First-principles data

BaMg2Ag2Ga2 [R-3m], Zn substituting for Ga, 1 in 8 / r2SCAN / lattice constant a: 4.575 Å / lattice constant c: 26.98 Å / mean distance from the doped site to its 7 nearest neighbours: 2.783 Å / change in volume per atom: -0.024 %
V₅S₈ [C2/m], scandium atom occupying a vanadium lattice site (site 1 of 3), 1-in-10 replacement / LDA / density of states within about 0.4 eV of the Fermi level: 0.641 states/eV per atom / spin polarisation near the Fermi level: 10.86 % / net spin moment of the cell: 1.391 μB / largest spin moment on one atom: 1.417 μB
TbFe₂Si₂ [I4/mmm], gallium atom occupying a silicon lattice site, 1-in-10 replacement / PBEsol+DMFT (remark: not the ground state) / largest lasting moment of a d shell in the paramagnet: 0.548 μB / largest instantaneous moment of a d shell: 1.779 μB
In₅AlP₅As [Cm], neutral interstitial oxygen atom, supercell size: 36 atoms, reference: pure elements / optB88-vdW (remark: doubtful: it includes the strain energy of another functional's geometry) / defect formation energy: -2.49 eV
Sb₂Se₃(010) slab [P2₁/m], 4.0 Å slab / HSE06 / surface energy: 0.05 J/m²
Ca₂Pd₂In [C2/c] / BEEF-vdW / volume: 24.1 Å³ per atom
Hf₂TiNbN₄(100) slab [I4̄m2], 6.6 Å slab / r2SCAN / mean distance to the nearest neighbour: 2.127 Å / distance between the film's outermost nuclei: 4.669 Å / shortest distance between two atoms: 2.012 Å
Pt₄NiCu₄, slab cut parallel to the (001) plane, thickness ≈ 7 Å, indices referred to the ordered cell, Ag substituted for the outermost Cu / WC / density of states within about 0.2 eV of the Fermi level: 1.001 states/eV per atom
ZrTaSi [P4/nmm], (100) surface, 5.7 Å film / r2SCAN+SOC (remark: doubtful: it includes the strain energy of another functional's geometry) / surface energy: 2.55 J/m²
Zn₄STe₃ [Cm] / r2SCAN / onset of strong absorption (10 per μm): 3.037 eV / reflectance at 589 nm: 24.48 % / refractive index at 589 nm: 2.955 / extinction coefficient at 589 nm: 0.090 / refractive index at 193 nm: 1.822 / extinction coefficient at 193 nm: 2.244
Hg₃ZnS₄ [Cm] / Stillinger-Weber (force field) (remark: without LO-TO splitting) / top optical phonon: 422 cm⁻¹
RbCdGeAs2 [P-1] / HSE06 / lattice constant a: 8.466 Å / lattice constant b: 8.616 Å / lattice constant c: 8.809 Å / density: 4.886 g/cm³ / mean distance to the nearest neighbour: 2.696 Å / shortest distance between two atoms: 2.427 Å [lab value: a = 8.269, b = 8.452, c = 8.735 Å (single crystal, 173 K, single-crystal X-ray diffraction, on the paper's own axes)]
half-Heusler TiPtGe, iron atom occupying a titanium lattice site, 1-in-8 replacement / SevenNet-0 (machine-learned potential) / substitution energy: 2.98 eV
FeNb₂S₆ [C2/m], ultrathin sheet, 2 monolayers / r2SCAN / net moment: 0.28 μB per atom
D03 Fe3Ga [Fm-3m] / PBEsol / density of states within about 0.4 eV of the Fermi level: 0.953 states/eV per atom / spin polarisation near the Fermi level: -31.17 % / largest spin moment on one atom: 2.437 μB [lab value: ordered moment = 1.7 μB (for Fe)]
Nb₂₄Te₇Br [Cmmm], two solute atoms far from each other / HSE12s / density of states within about 0.4 eV of the Fermi level: 0.479 states/eV per atom
monoclinic BaCO₃, neutral interstitial copper atom, supercell size: 40 atoms, reference: pure elements / MACE-MPA-0 (machine-learned potential) / defect formation energy: 3.00 eV
PtPd₂Ni₅ [Pmm2], neutral vacant platinum site, supercell size: 32 atoms, reference: pure elements / SevenNet-0 (machine-learned potential) / defect formation energy: 1.73 eV
MnCu₅Ge₂ [Amm2] / r2SCAN (remark: not the ground state) / density: 8.395 g/cm³ / mean distance to the nearest neighbour: 2.590 Å / lattice constant a: 4.198 Å / lattice constant b: 5.278 Å / lattice constant c: 9.248 Å / mean distance from Mn to its 12 nearest neighbours: 2.631 Å
Hf2ZrTi2S10 [C2/m], sheet, 2 layers / r2SCAN+D3(BJ) / cleavage energy: 0.38 J/m²
Sr₅N₂S₂ [C2/m] / r2SCAN / energy of formation: -1.43 eV per atom
LaMnNP [P4/nmm] / PBEsol / density of states within about 0.4 eV of the Fermi level: 0.445 states/eV per atom / spin polarisation near the Fermi level: -14.08 % / largest spin moment on one atom: 1.414 μB
L12 TaRh₃ [Pm3̄m], niobium atom occupying a rhodium lattice site, 1-in-24 replacement / r2SCAN / lattice constant a: 3.879 Å / mean distance from the doped site to its 12 nearest neighbours: 2.772 Å / change in volume per atom: 1.152 %
Mg3Sc2Co2 [P2/m] / HSE06 / volume: 19.1 Å³ per atom